Q: What does r2SCAN meta-GGA give for MnMoN₂ (P6̄m2) (at 12 gigapascals)?
A: The cell volume per atom is 9.1 Å³/atom.

Task: estimate the RPBE result for rhombohedral Al4C3 (R-3m).
Answer: calculated minimum vertical band gap 2.000 eV

Task: estimate the PET-OMAD-S (machine-learned potential) result for Y₂CaSe₄ (Fd3̄m).
Answer: bulk modulus K 49 GPa

Task: estimate the MACE-MPA-0 (machine-learned potential) result for ScYO₃ (R3̄c) (at 10 gigapascals).
Answer: cell volume per atom 13.4 Å³/atom

Q: What does DFT (PBEsol) give for thorium germanate (I4₁/a) (-1.5% equibiaxial strain in (001))?
A: The lowest zone-center optical phonon frequency (negative if imaginary) is 109.1 cm^-1, the relative permittivity εr (electronic contribution, averaged over directions) is 4.485, the isotropically averaged refractive index n(λ → ∞) is 2.118 and the ne − no is 0.019.
Experimentally, unstrained ThGeO4 (I41/amd) has a refractive index of 1.954 (at 589 nm, along c, polarizing microscope).

Q: What does SevenNet-l3i5 (machine-learned potential) give for Si₃CO₈ (Cmmm) (remark: doubtful: it relaxed to a cell whose proportions differ from the given one's by over 8%)?
A: The enthalpy of formation is -1.70 eV atom⁻¹.

Task: estimate the DFT-LDA result for K₂TaNbO₆ (Fm3̄m) (at 7.5 gigapascals) (remark: doubtful).
Answer: low-frequency dielectric constant 254.0
When KTa0.50Nb0.50O3 (alloy) is measured, the static permittivity is 290 (at 12.5 GHz, 350 nm film on R-plane sapphire, resonant cavity).

Q: What does DFT-LDA give for ZrCo6Ge6 (P6/mmm) (-1.5% biaxial strain in the (0001) plane)?
A: The calculated band-gap energy is 0.00 eV.

Q: What does DFT (PBE) give for Mg₂Zn₃O₅ (R3m)?
A: The harmonic mean of the directional hole effective masses is 0.823 m₀.

Q: What does DFT (PBE) give for an ultrathin sheet of thallium gallium disulfide (cell parameters taken from TlGaSe₂) (remark: doubtful)?
A: The E_vac − E_VBM is 5.80 eV.

Task: estimate the DFT (PBE) result for Sr₂HfSnO₆ (P4/mmm) (remark: doubtful).
Answer: harmonic mean of the directional hole effective masses 1.284 m₀

Task: estimate the r2SCAN+rVV10 result for Na₄CuPdF₈ (P1̄) (+1.6% equibiaxial strain in (100)).
Answer: highest spin moment of any atom 0.764 μB